formula	symmetry	case	experimental value	method	remark	result
(110) tetragonal BaCa4Zn surface	P4/mmm	8.1 Å thick layer	-	DFT (PBEsol)	-	surface energy 0.49 J/m²
Ba2TaAs3	-	(100)-oriented film, slab thickness of about 13 Å, indexed in the ordered cell, As atoms nearest the surface replaced with P	-	hybrid DFT (HSE06)	-	calculated band gap 0.00 eV
ScAgSe2	P-3m1	(10-10) surface, 13.4 Å film	-	hybrid DFT (HSE06)	-	electron affinity χ 4.16 eV
cubic V4MnMo3	Im-3m	-	-	PET-OMat-S (machine-learned potential)	-	transverse elastic wave velocity in the polycrystal 2.844 km/s; elastic-constant Debye temperature T_D 396.6 K
chalcopyrite AgAlTe2	-	Ru at the Ag position (Ru_Ag), with 10% ruthenium	-	DFT (r2SCAN)	-	lattice parameter a 6.347 Å; c lattice constant 12.14 Å; avg. dopant–NN distance (4 neighbors) 2.694 Å; relative variation of the volume per atom -0.553 %
kesterite Cu2ZnGeS4	I-4	Ta at the Ge position (Ta_Ge), on 1 of 4 sublattice sites	undoped Cu2ZnGeS4 (I-4): band gap 2.25 eV (single crystal, spectroscopic ellipsometry at room temperature)	hybrid DFT (HSE06)	-	calculated maximum gap around the Fermi energy 1.026 eV; calculated energy gap between occupied and unoccupied states 0.647 eV; M_tot per cell 1 μ_B; maximum site-projected spin moment 0.665 μ_B
monoclinic YLu3S4Te2	C2	-	-	HLE17	-	harmonic mean of the directional hole effective masses 1.883 m₀
cubic LiCa2TcH6	Fm-3m	neutral Tc antisite on the Li site (Tc_Li), supercell size: 40 atoms, reference: pure elements	-	hybrid DFT (HSE06)	-	formation energy 1.57 eV
tetragonal CaSiN2	I-42d	Bi at the Si position (Bi_Si), on 1 of 16 sublattice sites	-	DFT (PBEsol)	-	substitutional energy 7.02 eV
KNa2YBr5Cl	P1	-	-	DFT (r2SCAN)	-	mixing enthalpy with respect to R3 KNa2YCl6 and R3 KNa2YBr6 -1.577 meV per atom
(010) orthorhombic YAlN2 surface	Pna21	10.5 Å thick layer	-	hybrid DFT (HSE06)	-	average nearest-neighbor distance ⟨d_NN⟩ 1.940 Å; film thickness measured between the outermost atomic centers 8.985 Å; shortest interatomic distance 1.799 Å
monoclinic Pt4S2Se3Te3	Cm	-	-	r2SCAN+D3(BJ)	-	calculated band gap 0.00 eV
Nb8Pd	Fmmm	(001) surface, 13.7 Å film	-	r2SCAN+SOC	-	WF 4.57 eV
tetragonal Fe2RhAu	P4/mmm	neutral Au-site vacancy (V_Au), supercell size: 32 atoms, reference: pure elements	-	DFT (r2SCAN)	-	formation energy 2.10 eV
PbSnS2	P21/c	-	-	r2SCAN+rVV10	-	lattice parameter a 5.947 Å; b-axis lattice constant 11.50 Å; c lattice constant 5.949 Å
cubic W4Ta7Mo5	P-43m	-	-	EAM (force field)	-	bulk modulus B 235 GPa
BeZnSe2	Pmc21	-	-	r2SCAN+D3(BJ)	-	ΔH_f -0.86 eV atom⁻¹
monoclinic CuSe2Cl	P21/c	2D sheet, 3-layer slab	-	r2SCAN+D3(BJ)	-	average nearest-neighbor distance ⟨d_NN⟩ 2.284 Å; thickness between the outermost atoms 13.00 Å; mean interlayer d-spacing 5.076 Å
tetragonal HfZrCN	P4mm	-	-	DFT (r2SCAN)	-	lattice parameter a 3.263 Å; c lattice constant 13.87 Å
defect chalcopyrite ZnGa2Se4	I-4	Ag substituting for Zn, 1 in 5	-	PET-MAD-S 1.6 (machine-learned potential)	-	substitutional energy 1.68 eV
(110) FeB-type TiSi surface	Pnma	9.5 Å thick layer	-	DFT (LDA)	doubtful: it includes the strain energy of another functional's geometry	surface energy 2.18 J/m²
(100) orthorhombic RbAgH2Br4 surface	I222	9.2 Å thick layer	-	HISS	-	calculated band gap 4.01 eV
rhombohedral VFe4AlSi2	R-3m	Mo at the vanadium position (Mo_V), on 1 of 4 sublattice sites	-	DFT (PBEsol)	-	substitutional energy 1.71 eV
monoclinic Pd3Ag2Al	C2/m	neutral Ag-site vacancy (V_Ag) (site 3 of 3), 36-atom simulation cell	-	DFT (r2SCAN)	-	average displacement of first-nearest-neighbor atoms away from the defect site -0.030 Å; maximum atomic displacement in the host lattice 0.068 Å
rhombohedral In2Ga2S3Se3	R3	Zn at the Ga position (Zn_Ga) (site 2 of 2), with 12.5% zinc	-	DFT (r2SCAN)	-	lattice parameter a 6.528 Å; c lattice constant 17.79 Å; avg. dopant–NN distance (6 neighbors) 2.599 Å; relative variation of the volume per atom -0.188 %
monoclinic Zr2TaTe6	C2/m	-	-	r2SCAN+D3(BJ)	-	cell volume per atom 30.2 Å^3/atom
orthorhombic WTiC2	Pmm2	Zr at the Ti position (Zr_Ti), on 1 of 8 sublattice sites	-	DFT (r2SCAN)	-	substitutional energy 0.31 eV
Al5P3Sb2	Imm2	(100) surface, 8.1 Å film	-	r2SCAN+rVV10	-	electron affinity χ 4.20 eV
monoclinic MgPb3S3Se	Cm	-	-	DFT (PBEsol)	-	bulk modulus B 57 GPa
(100) orthorhombic TaCo5 surface	Cmmm	7.1 Å thick layer	-	DFT (LDA)	-	WF 4.49 eV
trigonal Sr3ScTi2O9	P-3m1	La at the Sr position (La_Sr) (site 2 of 2), on 1 of 6 sublattice sites	-	DFT (PBEsol)	-	density of states N(E) averaged over approximately E_F ± 0.4 eV 0.353 states/eV per atom
orthorhombic MnFe2Ni3	Amm2	-	-	DFT (PBEsol)	-	magnetic moment per atom 1.51 μ_B/atom